Simulation summary

GGA-PBEsol gives Cu2ZnSnS4 [I-42m] an energy relative to the I-4 structure of 2.89 meV/atom.
PBE+U gives cubic Co₄Cr₃CaO₁₂ [Im3̄, #204] a volume of 10 Å³/atom.
GGA-PBE gives TiGeSi [C2/c] a shortest distance from Si to its first shell of neighbours of 2.579 Å and a longest distance from Si to its first shell of neighbours of 2.867 Å.
GGA-PBE predicts that tetragonal MoWO₆ [P4mm, #99] (under biaxial strain of +2.4% in the (001) plane) has a mean in-plane stress, positive in tension of 9.359 GPa.
GGA-PBEsol gives zinc-blende AlAs [F4̄3m, #216] (under biaxial strain of -4.5% in the (110) plane) a lowest optical phonon at the zone centre (negative if imaginary) of 370.5 cm⁻¹ and a mean electronic relative permittivity of 9.493. As measured, unstrained AlAs (F-43m) has an electronic permittivity of 8.16.
r²SCAN predicts that Co3Au [Pm-3m] has a net moment of 1.5 μB/atom.
r²SCAN predicts that Pt6TiSi2 [P-6] has an energy of formation of -0.7 eV/atom.
GGA-PBE gives tetragonal PbZrSr₂O₆ [P4/mmm, #123] (at the lattice parameters of Ba₂ZrPbO₆) a shear modulus (Hill average) of 65.29 GPa, a Young's modulus (Hill average) of 163.4 GPa, an elastic constant C11 of 194.1 GPa, an elastic constant C12 of 79.15 GPa and an elastic constant C13 of 55.23 GPa.
PET-OMat-S (machine-learned potential) predicts that trigonal Al₃Ga₃P₂As₄ [P3m1, #156] has a volume of 23 Å³/atom.
MACE-MPA-0 (machine-learned potential) gives Sr3CuFe2O6 [P4/mmm] (+0.75% uniaxial strain along [100]) an energy relative to the unstrained cell of 0.345 meV/atom and a uniaxial stress, positive in tension of 1.036 GPa.
r²SCAN gives Heusler Co₂MoSi [Fm3̄m, #225] a net moment of 1.0 μB/atom.
GGA-PBEsol predicts that tetragonal HfZrSe₄ [P4/mmm, #123] has a calculated band gap of 0.0 eV.
GGA-PBEsol predicts that monoclinic CuCo₇Ta₄ [C2/m, #12] (under biaxial strain of +0.5% in the (100) plane) has a lattice constant a of 8.104 Å, a lattice constant b of 4.764 Å, a lattice constant c of 8.243 Å, a density of 13.31 g/cm³, a mean distance to the nearest neighbour of 2.469 Å and a shortest distance from Cu to its first shell of neighbours of 2.350 Å.
GGA-PBE predicts that PdNi7Si8 [Pm] (-0.5% biaxial strain in the (010) plane) has a volume of 13 Å³/atom.
SevenNet-l3i5 (machine-learned potential) predicts that LiFeS2O8 [C2/m] (+0.75% biaxial strain in the (100) plane) has a volume of 12 Å³/atom.
PET-MAD-S 1.6 (machine-learned potential) predicts that tetragonal LaB₁₂Pb [P4/mmm, #123] (under biaxial strain of +1% in the (001) plane) has a volume of 11 Å³/atom.